Simulation summary

| Compound | Space group | Case | measured | Functional | Remark | Result |
|---|---|---|---|---|---|---|
| hexagonal SiSe2 | P63/mmc, hexagonal | - | - | HSE06+D3(BJ) | doubtful | DOS near EF (about ±0.2 eV) 0.296 states/eV per atom |
| rhombohedral Nb3Ru4In | R-3m, rhombohedral | - | - | r²SCAN | - | DOS near EF (about ±0.2 eV) 0.999 states/eV per atom |
| Heusler MnPd2In | - | +3% (001) biaxial strain | unstrained MnPd2In (Fm-3m): ordered moment 4.3 μB (powder, for Mn, neutron diffraction) | HSE06 | - | DOS near EF (about ±0.2 eV) 0.322 states/eV per atom; degree of spin polarisation around EF -11.14 %; maximum local spin moment 4.478 μB |
| hexagonal MnSe | P63/mmc, hexagonal | - | - | LDA | not the ground state | DOS near EF (about ±0.2 eV) 0.924 states/eV per atom; Fermi-surface average of vF 2.724 10⁵ m/s; degree of spin polarisation around EF -46.49 %; maximum local spin moment 2.775 μB |
| orthorhombic V2Pt3 | Immm, orthorhombic | -3% (100) biaxial strain | - | PBEsol | - | DOS near EF (about ±0.2 eV) 0.821 states/eV per atom; strain energy 48.43 meV/atom; ⟨σ∥⟩ (tension positive) -18.57 GPa |
| hexagonal Sr2PdLiAs2 | P-6m2, hexagonal | +1% axial strain in the [010] direction | - | OFR2 | - | DOS near EF (about ±0.2 eV) 0.537 states/eV per atom |
| cubic Ta3Zn | Pm-3n, cubic | - | - | HSE06 | doubtful | DOS near EF (about ±0.2 eV) 0.755 states/eV per atom |
| δ′-Ti2N | - | +2.4% axial strain in the [001] direction | - | rSCAN | - | DOS near EF (about ±0.2 eV) 0.405 states/eV per atom |
| tetragonal Y2FeO4 | I4/mmm, tetragonal | P = 6 GPa | - | WC | - | DOS near EF (about ±0.2 eV) 0.277 states/eV per atom; degree of spin polarisation around EF -58.84 %; maximum local spin moment 2.299 μB |
| hexagonal YPo | P63/mmc, hexagonal | - | - | rev-vdW-DF2 | - | DOS near EF (about ±0.2 eV) 0.743 states/eV per atom; Hill-averaged shear modulus GH 23.80 GPa; isotropic Young's modulus in the Voigt–Reuss–Hill (VRH) scheme 62.36 GPa; c11 78.39 GPa; c12 38.34 GPa; c13 43.16 GPa |
| orthorhombic SnCd2STe2 | Imm2, orthorhombic | in the unit cell of SnGe2STe2 | - | vdW-DF2 | - | DOS near EF (about ±0.2 eV) 0.242 states/eV per atom |
| AlTa3C4 | C2/m | on the lattice of ZrTa3C4 | - | r²SCAN | - | DOS near EF (about ±0.2 eV) 0.246 states/eV per atom |